DFT results

Calculations on an arsenic atom occupying a sulfur lattice site (next to 4 Cd and 2 Sn) in cadmium tin sulfide Cd₃SnS₄ (space group #65) (x_As = 12.5%) with revPBE (remark: doubtful: the average over energy may be far from the value at the Fermi level itself, and can even change the other way) yield an electronic DOS in a window of about ±0.4 eV centered on the Fermi energy of 0.194 states/eV per atom.
Calculations on a (110)-oriented surface of gray tin (tin) (slab thickness 18.8 Å, H-passivated) with WC yield a surface energy referenced to the bulk and molecular H₂ of 0.398 J/m².
With HSE06@PBE, we obtain for the ordered Ge₀.₇₅Si₀.₂₅ (11-20) surface (space group #160) (slab thickness 10.0 Å, H-passivated) a calculated minimum direct energy gap of 1.613 eV.
Calculations on a (100)-oriented surface of neodymium rhodium silicide NdRh₂Si₂ (space group #139) (6.1 Å thick) with PBEsol yield a mean NN distance of 2.498 Å, a film thickness (nucleus to nucleus) of 4.134 Å and a shortest interatomic distance of 2.332 Å.
With AM05, we obtain for a (110)-oriented surface of NiAgCu₂Al₂ intermetallic (space group #99) (4.3 Å thick) a calculated band gap of 0.0 eV.
Calculations on Cl substituting for Te (site 3 of 6) in BiSb3Te6 (space group P1) (1 in 18) with PBE (remark: doubtful: it includes the strain energy of another functional's geometry) yield an energy of substitution of -0.5 eV.
With SevenNet-l3i5 (machine-learned potential), we obtain for Hf3ZrC4 (space group Pm-3m) an arithmetic mean of the Voigt and Reuss shear moduli of 167.3 GPa, an aggregate Young's modulus Y (VRH) of 406.2 GPa and an excess enthalpy over a mechanical mixture of Fm-3m HfC and Fm-3m ZrC of 5.692 meV per atom.
Calculations on a neutral missing molybdenum atom (site 2 of 4) in ordered MoS₁.₂₅Se₀.₇₅ (space group #156) (36-atom cell, μ_i = μ_i(pure element)) with PBE+D3(BJ) yield an E_f of 5.2 eV.
With optB88-vdW, we obtain for ordered InSb₀.₂₅As₀.₇₅ (space group #8) an atomic volume of 32 Å³ per atom.
When CdTe (P63mc) is measured, the band gap is 1.47 eV (film, UV-Vis absorption). Calculations on Br substituting for Te in wurtzite CdTe (space group P63mc) (1 in 18) with revPBE+D3(BJ) yield a calculated largest gap near E_F of 0.718 eV and a calculated HOMO-LUMO energy gap ΔE_HL of 0.000 eV.
With PBEsol, we obtain for an indium atom occupying a tin lattice site (site 2 of 2) in hafnium tin oxide HfSn₃O₈ (space group #10) (1 out of 6) a lattice parameter a of 4.813 Å, a unit-cell parameter b of 3.218 Å, a lattice parameter c of 9.639 Å, an average distance from the impurity site to the 6 nearest atoms of 2.151 Å and a lattice volume change on a per-atom basis of 1.495 %.
With PBE, we obtain for C15 ZrZn₂ (space group #227) (remark: doubtful) an electronic DOS in a window of about ±0.4 eV centered on the Fermi energy of 0.932 states/eV per atom.
With PBE, we obtain for a neutral sulfur-on-tungsten antisite in a sheet of WS₂ (tungsten disulphide) (periodic cell with 36 atoms) a thickness d from the bottommost to the topmost atom of 3.169 Å, an avg. 1NN radial relaxation around the defect (+ outward, − inward) of 0.064 Å and a largest atomic shift in the host crystal of 0.107 Å.
With PET-OMat-S (machine-learned potential), we obtain for the (0001) surface of W4Cr (space group R-3m) (9.0 Å film) a surface formation energy of 3.7 J/m².
Calculations on the ordered Sn₀.₅Si₀.₅O₂ (010) surface (space group #65) (12.9 Å thick) with PBE (remark: doubtful: it includes the strain energy of another functional's geometry) yield a surface formation energy of 1.0 J/m².
Calculations on a nanosheet of CoSBr with PBE yield an electronic DOS in a window of about ±0.4 eV centered on the Fermi energy of 0.338 states/eV per atom.
Calculations on Zn substituting for Al in TiNbRu4Al2 (space group R-3m) (1 in 8) with PBEsol (remark: doubtful) yield an electronic DOS in a window of about ±0.4 eV centered on the Fermi energy of 0.534 states/eV per atom.
With vdW-DF-cx, we obtain for a (100)-oriented film of vanadium rhenium silicide VReSi₄ (approximately 8 Å in thickness, {001}-oriented in the parent tetragonal frame, tin in place of the outermost silicon) a work function Φ of 4.6 eV.
With PBEsol, we obtain for a (010)-oriented surface of ZrO₂ (zirconium dioxide) (space group #29) (10.1 Å thick) an ionization potential of 7.1 eV.
Calculations on a (100)-oriented surface of tantalum niobium nitride TaNbN (space group #129) (7.8 Å thick) with PBE+rVV10L yield a work function Φ of 3.8 eV.
Calculations on a neutral carbon-on-silicon antisite in SnSi₂C₃ (space group #44) (30-atom cell, μ_i = μ_i(pure element)) with SevenNet-0 (machine-learned potential) yield an E_f of 4.1 eV.
With PBE, we obtain for half-Heusler lithium zinc arsenide a bulk modulus B of 54 GPa.
With PBEsol, we obtain for the ordered CdS₀.₅Se₀.₅ (11-20) surface (space group #156) (4.2 Å thick) a mean NN distance of 2.482 Å, a film thickness (nucleus to nucleus) of 2.716 Å and a shortest interatomic distance of 2.449 Å.
With PBEsol, we obtain for the (010) surface of In2Al3PAs4 (space group Imm2) (4.1 Å film) an ionization potential of 5.3 eV.
With LDA, we obtain for the (11-20) surface of In2AlSb2As (space group P3m1) (11.1 Å film) (remark: doubtful: it includes the strain energy of another functional's geometry) a surface formation energy of 0.6 J/m².
With r²SCAN+SOC, we obtain for a selenium atom occupying a sulfur lattice site (next to 2 Mo and 1 Ti) in titanium molybdenum rhenium sulfide TiMo₂ReS₈ (space group #25) (1 out of 16) (remark: doubtful: it includes the strain energy of another functional's geometry) an energy of substitution of 0.4 eV.
With r2SCAN, we obtain for N substituting for O (next to 3 Mg and 2 Zn) in MgZnO2 (space group P-6m2) (25% N) a total spin magnetic moment of the cell of 1 μB.
Calculations on a (11-20)-oriented surface of RbAsF₆ (rubidium hexafluoroarsenate) (space group #148) (11.7 Å thick) with PBE yield a conduction band minimum below the vacuum level of 4.4 eV.
With WC, we obtain for Cu3Ni (space group Pm-3m) (remark: doubtful: it includes the strain energy of another functional's geometry) a formation enthalpy of 0.0 eV atom⁻¹.
With vdW-DF-cx, we obtain for antimony at a substitutional site in S (sulphur) (space group #152) (1 out of 27) (remark: doubtful: it includes the strain energy of another functional's geometry) an energy of substitution of 0.7 eV.
With PBEsol, we obtain for PtCu intermetallic (space group #12) an electronic DOS in a window of about ±0.2 eV centered on the Fermi energy of 0.660 states/eV per atom.
With r2SCAN, we obtain for the (100) surface of ε-HfH2 (space group I4/mmm) (3.5 Å film) an electronic DOS in a window of about ±0.2 eV centered on the Fermi energy of 0.461 states/eV per atom.